First-principles data

* RhCuF6 (P312, No. 149): r²SCAN volume 11.0 Å³/atom
* SbBO3 (R3c, No. 161): rev-vdW-DF2 volume 13.4 Å³/atom
* RbBi2BrF6 (C2/m): r²SCAN electronic permittivity by r2SCAN 3.29
* MoZnN2 (Pna21, No. 33): r²SCAN density 6.49 g/cm³
* LaB3O6 (Cccm): GGA-PBE volume 11.0 Å³/atom; vs observed: LaB3O6 (C2/c): volume = 10.53 Å³/atom (diffraction)
* PdGeF6 (R-3): r²SCAN formation energy -2.20 eV/atom
* La2CTe (R-3m, No. 166): r²SCAN formation energy -0.98 eV/atom
* BeLiBO3 (P21, No. 4): r²SCAN volume 7.1 Å³/atom; vs observed: BeLiBO3 (P-1): volume = 8.54 Å³/atom (293 K, diffraction)
* Fe2MnB3 (C2, No. 5): r²SCAN formation energy -0.35 eV/atom
* Fe2Ca7O10 (R-3m, No. 166): r2SCAN+U+rVV10 density 3.66 g/cm³, energy above competing phases 35 meV/atom
* Al2MgGeO6 (R3, No. 146): r²SCAN bulk modulus 225 GPa
* SnHgSr (P63mc, No. 186): r²SCAN shear modulus 23 GPa, Young's modulus 57 GPa
* PtUGe (Pnma, No. 62): GGA-PBE formation energy -0.63 eV/atom
* rutile NbO2 (P42/mnm): GGA-PBE formation energy -2.50 eV/atom; vs observed: formation enthalpy = -797 kJ/mol (rutile type)
* RhBaF6 (R-3m, No. 166): r²SCAN largest atomic moment 0.58 μB, magnetisation 0.10 T
* Zn2Co4Gd3Si6 (I4/mmm, No. 139): r²SCAN volume 15.6 Å³/atom